Simulation summary

* Ga3ZnMg2Sr2Si4 (Cm): PET-OMat-S (machine-learned potential) formation energy -0.22 eV per atom
* NiFe3 (Cmmm): r²SCAN K0 190 GPa
* Ta2MoSe4Te2 (P3m1), +1.5% biaxial strain in the (0001) plane: optB88-vdW density of states within about 0.2 eV of the Fermi energy 0.738 states/eV per atom
* Au6MnHf (C2/m), +2.4% uniaxial strain along [010]: PBEsol+DMFT maximum dynamically screened moment of a d shell in the paramagnetic state 3.882 μB, maximum equal-time d-shell moment 3.961 μB
* TiS2, isolated sheet, +2% biaxial strain in its plane: r²SCAN (remark: without LO-TO splitting) highest-frequency Γ mode without LO–TO splitting 376 cm⁻¹
* ZnAg2SiSSe3 (Cm), -2.4% biaxial strain in the (001) plane: GW (G₀W₀@r2SCAN) theoretical Eg (direct) 2.004 eV
* Co2Ni3Pt3Al4 (Pm), at 15 GPa: r²SCAN density of states within about 0.4 eV of the Fermi energy 0.583 states/eV per atom, spin polarization near the Fermi level -29.45 %, largest atomic spin magnetic moment 1.651 μB
* BiSnS (C2/m), at 6 GPa: r2SCAN+rVV10 density of states within about 0.2 eV of the Fermi energy 0.203 states/eV per atom
* Mn4N (Pm-3m), +1.6% uniaxial strain along [111]: BLYP (remark: doubtful) net spin moment 0.29 μB/atom [observed: unstrained Mn4N (Pm-3m): saturation moment per atom = 0.192 μB (0 K)]
* wurtzite HgTe (P63mc): optB88-vdW volume 37.7 Å³ per atom [observed: HgTe (F-43m): volume = 33.50 Å³/atom (diffraction)]
* Zn3Mg3S2Se4 (P3m1), at 1 GPa: RS-DDH theoretical Eg 3.13 eV
* Zn3Li4 (I4/mmm): r²SCAN mass per unit volume 3.464 g/cm³, average nearest-neighbour interatomic distance 2.653 angstrom, length of lattice vector a 3.005 angstrom, unit-cell edge length c 23.77 angstrom, average Li-site bond length (13 nearest neighbors) 2.879 angstrom